{"compound": "Bi2SeTe2", "system": "ultrathin sheet, double layer, interlayer rotation 180°, Te at the Se top site", "method": "MS2", "remark": "doubtful", "ionization potential [eV]": 5.89}
{"compound": "CoI2 (cobalt diiodide)", "system": "ultrathin sheet, bilayer, 0° twist, I atop I", "method": "LDA", "electron work function [eV]": 4.76}
{"compound": "BaAl2Ga2", "space_group": "Cmm2", "system": "(2+2) SL", "method": "PET-OMAD-S (machine-learned potential)", "bulk modulus K [GPa]": 50}
{"compound": "CoNiCu", "space_group": "P3m1", "method": "r²SCAN", "magnetization M [μB/atom]": 0.82}
{"compound": "SnZnTe2", "system": "ultrathin sheet, parallel bilayer, Te-on-Zn stacking", "method": "HSEsol", "calculated Eg (direct) [eV]": 1.119}
{"compound": "MgZnO2", "space_group": "P4/mmm", "method": "PBE", "remark": "doubtful: it includes the strain energy of another functional's geometry", "E_f [eV per atom]": -1.96}
{"compound": "FeCoPtNi", "space_group": "Pmmm", "experimental value": "FeCoPtNi (alloy, Fm-3m): saturation moment per atom = 1.452 μB (50 K, isothermal magnetization)", "method": "r²SCAN", "magnetization M [μB/atom]": 1.50}
{"compound": "Pd (palladium)", "experimental value": "plasma energy = 5.46 eV (Drude fit by eye to infrared optical constants)", "method": "PBE", "isotropically averaged Drude plasma energy [eV]": 7.031, "direction-averaged resistivity scaling figure of merit (ρ0λ) [10⁻¹⁶ Ω m²]": 4.346}
{"compound": "MgZnHgTe3", "space_group": "Imm2", "method": "r²SCAN", "mh* (harmonic average over directions) [m_e]": 0.243}
{"compound": "Rh2SiGe", "space_group": "P21/c", "system": "(2+2) SL", "method": "SevenNet-0 (machine-learned potential)", "polycrystalline shear modulus in the Voigt-Reuss-Hill approximation [GPa]": 32.60, "VRH-averaged elastic modulus E [GPa]": 90.36, "νH": 0.386, "longitudinal sound speed in the polycrystalline material [km s⁻¹]": 4.515, "polycrystalline shear wave velocity [km s⁻¹]": 1.945, "θD from the mean sound velocity [K]": 266.7}
{"compound": "Hf2CN", "space_group": "P4/mmm", "system": "(3+3) SL", "method": "PBE", "remark": "doubtful: the k-mesh, or the interpolation on it, may be too coarse", "density of states within about 0.4 eV of the Fermi energy [states/eV per atom]": 0.228}
{"compound": "LiBiTe2", "space_group": "I41/amd", "method": "PBEsol", "remark": "doubtful: the gap is so narrow that the bands may be inverted", "mh* (harmonic average over directions) [m_e]": 0.410}
{"compound": "GeBiSbSe4", "system": "ultrathin sheet, parallel-stacked bilayer with Se directly above non-interfacial Se", "method": "rSCAN", "calculated Eg [eV]": 0.00}
{"compound": "GaSb (gallium(III) antimonide)", "method": "r²SCAN", "cell volume per atom [Å³ per atom]": 28.8}
{"compound": "Ga2SeS", "system": "ultrathin sheet, double layer, interlayer rotation 180°, S at the Ga top site", "method": "HSE06@PBE", "calculated Eg [eV]": 2.50}
{"compound": "AlGaP2", "space_group": "P-4m2", "system": "1 + 1 superlattice", "method": "MACE-MPA-0+D3(BJ) (machine-learned potential)", "θD from the mean sound velocity [K]": 439.7}
{"compound": "PdBrCl", "space_group": "Cc", "system": "(1+1) SL", "method": "rev-vdW-DF2", "E_f [eV per atom]": -0.53}
{"compound": "InGaSb2", "space_group": "P3m1", "system": "(2+2) SL", "method": "PBEsol", "E_f [eV per atom]": -0.08}
{"compound": "ScSbSe2Te", "system": "ultrathin sheet, double layer, interlayer rotation 180°, Te at the Se top site", "method": "HSE03", "remark": "doubtful: the smearing may have much effect on the result", "EA [eV]": 3.90}
{"compound": "Pd2AgSn", "space_group": "Fm-3m", "method": "r²SCAN", "density of states within about 0.4 eV of the Fermi energy [states/eV per atom]": 0.356}
{"compound": "HfTi", "space_group": "P-3m1", "system": "(2+2) SL", "method": "SCAN", "density of states within about 0.4 eV of the Fermi energy [states/eV per atom]": 0.990}
{"compound": "LuYO3", "space_group": "P3m1", "method": "PBEsol", "remark": "doubtful: it includes the strain energy of another functional's geometry", "E_f [eV per atom]": -3.69}
{"compound": "CaCl2 (calcium dichloride)", "system": "ultrathin sheet", "method": "HSE06@PBE", "calculated Eg [eV]": 7.56}
{"compound": "RbLaHf2O6", "space_group": "Amm2", "method": "HSE06@PBE", "calculated Eg [eV]": 5.47}
{"compound": "Hf2N2IBr", "system": "ultrathin sheet, parallel bilayer, I-on-Hf stacking", "method": "AM05", "calculated Eg (direct) [eV]": 1.730}
{"compound": "SnSiCS", "system": "ultrathin sheet, parallel bilayer, Sn-on-S stacking", "method": "PBEsol", "remark": "doubtful", "ionization potential [eV]": 3.73}
{"compound": "InGaNAs", "space_group": "Pc", "system": "(2+2) SL", "method": "MACE-MPA-0 (machine-learned potential)", "cell volume per atom [Å³ per atom]": 19.4}
{"compound": "In3Ga3P5As", "space_group": "Cm", "system": "(1+1) SL", "method": "PBEsol", "electron band mass [m_e]": 0.06}
{"compound": "Na2Ag2TeSe", "space_group": "P4/nmm", "system": "(2+2) SL", "method": "MS2", "electron band mass [m_e]": 0.09}
{"compound": "Hf2MoWN4", "space_group": "P-6m2", "system": "(1+1) SL", "method": "PBE", "density of states within about 0.4 eV of the Fermi energy [states/eV per atom]": 0.448}
{"compound": "InGaN2", "space_group": "Cm", "method": "PBE", "electron band mass [m_e]": 0.05}
{"compound": "Zn4S2TeSe", "space_group": "P-4m2", "system": "2 + 2 superlattice", "method": "PBE", "remark": "doubtful: it includes the strain energy of another functional's geometry", "E_f [eV per atom]": -0.69}